wurtzite AlN (on the r2SCAN structure) was studied in LC-ωPBE, where its calculated direct band gap equals 11.12 eV. As measured, it has a band gap of 6.2 eV (2H, direct).
Ga4SnS7 in Pc (on the r2SCAN structure) was studied in GLLB-SC, where its calculated direct band gap equals 3.83 eV. In experiments on it, the band gap is 3.1 eV.